Benchmark for C2H6N8O3 (P-1)

### Volume
| source | value | notes |
|---|---|---|
| r²SCAN+rVV10 | 9.3 Å³/atom | calculated |
| lab | 9.79 Å³/atom | 173 K, diffraction |